BaCaZn2Al2 (P-3m1, no. 164) by PET-OMAD-S (machine-learned potential) => B_0 42 GPa
TlPO4 (thallium(III) phosphate) (I-4, no. 82) by DFT-PBEsol => elastic stiffness constant C11 27.76 GPa, elastic stiffness constant C12 14.73 GPa, elastic stiffness constant C13 15.67 GPa, elastic stiffness constant C33 13.82 GPa, elastic stiffness constant C44 8.55 GPa
Ti4AgC2Sb (P-6m2) by DFT-PBEsol => B_0 142 GPa
Cs3TlCl4 (I4/mmm, no. 139) by DFT-PBEsol => harmonic average of the effective mass of holes over crystal directions 0.809 m_0, Hill-averaged shear modulus G_H 6.85 GPa, isotropic Young's modulus in the Voigt–Reuss–Hill (VRH) scheme 18.02 GPa, elastic stiffness constant C11 36.87 GPa, elastic stiffness constant C12 5.69 GPa, elastic stiffness constant C13 6.24 GPa
Sc2PdCu (P4/mmm, no. 123) by DFT-PBEsol => softest optical mode frequency at q = 0 (negative if unstable) 108.6 cm-1, phonon-limited resistivity along the c axis at 300 K 19.20 micro-ohm cm, electronic mean free path ℓ at 300 K 5.209 nm
Rb2ZnCl4 (rubidium tetrachlorozincate) (I4/mmm, no. 139) by DFT (LDA) => volume per atom 26 Å3/atom [experiment: Rb2ZnCl4 (Pnma): volume 29.95 Å³/atom (diffraction)]
Ag3SbTe4 (C2/m, no. 12) by DFT (LDA) => volume per atom 25 Å3/atom
MgIn2GeN4 (I-42m, no. 121) by DFT-HSE06 => calculated lowest direct bandgap 1.989 eV
Sr4CdHgAs4 (Cm, no. 8), -1% biaxial strain in the (001) plane by PET-OMat-S (machine-learned potential) => volume per atom 29 Å3/atom
LaRh2Zn3 (P6/mmm, no. 191) by DFT-PBEsol => elastic stiffness constant C33 220.7 GPa, elastic stiffness constant C44 57.14 GPa, Drude plasma energy ħω_p averaged over directions 4.490 eV, intraband plasma energy for polarisation parallel to the basal plane 3.991 eV, unscreened plasma frequency along c 5.350 eV, direction-averaged ρλ 12.84 10⁻¹⁶ Ω m²
Cd2OS (P3m1), at 1 GPa by DFT-HSE06 => calculated bandgap 0.6 eV
half-Heusler lithium zinc arsenide by MS-PBEl => heat of formation -0.5 eV per atom
LiMgBO3 (P-1) by DFT-r2SCAN => volume per atom 9 Å3/atom
MgBiSbF12 (P1, no. 1), -1.5% biaxial strain in the (001) plane by rVV10 => calculated bandgap 2.4 eV
Cu2CdSiS2Te2 (C2, no. 5), -1% uniaxial strain along [001] by PET-OMat-S (machine-learned potential) => volume per atom 24 Å3/atom
La2CdCu (Amm2, no. 38) by DFT-PBEsol => volume per atom 26 Å3/atom
TiPt2S5Se (P3m1, no. 156) by TM (remark: doubtful: the gap is so narrow that the bands may be crossed or inverted) => calculated lowest direct bandgap 0.337 eV
Ta2V3Cr (R-3m, no. 166) by DFT-r2SCAN (remark: without LO-TO splitting) => highest phonon wavenumber at q = 0 (without LO–TO splitting) 395 cm-1
TaVCN (P-3m1, no. 164) by DFT-PBEsol => electron-phonon resistivity at 300 K 46 micro-ohm cm
CdAlSbSe (R3m, no. 160) by HISS => calculated bandgap 1.5 eV
FeAuF6 (R-3) by DFT-r2SCAN (remark: doubtful) => harmonic average of the effective mass of holes over crystal directions 1.354 m_0
Hg3SnSeTe3 (P4/mmm, no. 123) by PET-OMAD-S (machine-learned potential) => B_0 54 GPa
InSiTe3 (C2/m) by DFT (LDA) => volume per atom 30 Å3/atom
MgAs2 (I4122) by AM05 => electron effective mass m* 0.15 m_0
SrCa5O6 (C2/m, no. 12) by MACE-MPA-0+D3(BJ) (machine-learned potential) => Hill-averaged shear modulus G_H 76.64 GPa, isotropic Young's modulus in the Voigt–Reuss–Hill (VRH) scheme 186.6 GPa, Poisson's ratio ν_H in the Hill approximation 0.217, polycrystalline longitudinal sound velocity 7.551 km s⁻¹, transverse sound velocity v_t of the polycrystalline aggregate 4.540 km s⁻¹, Debye temperature derived from elastic moduli 616.0 K
CuBaF3 (Pm-3m, no. 221) by DFT (LDA) (remark: doubtful: it includes the strain energy of another functional's geometry) => heat of formation -2.7 eV per atom
TiAuB (Cmcm, no. 63), on the lattice of TiCuB by DFT-PBEsol => DOS within ~0.2 eV of E_F 0.303 states/eV per atom
Ca3AsIBr2 (P4/mmm) by SevenNet-0 (machine-learned potential) => heat of formation -1.8 eV per atom
3R-NbS2 (R3m) by rVV10 => volume per atom 20 Å3/atom
Bi4S3 (R-3m), on the lattice of Bi4Se3 by r2SCAN+D3(BJ) => mean nearest-neighbour (NN) spacing 2.882 Å, S-site bond distance averaged over the first neighbor shell 2.908 Å
CrLi8 (I4/mmm) by DFT-HSE06 => calculated bandgap 0.0 eV
Ti2Tl (I4/mmm, no. 139) by PBEsol+DMFT => maximum long-time d-shell magnetic moment in the paramagnetic phase 0.185 μB, maximum instantaneous local moment of a d shell 1.681 μB, m*/m_band 1.238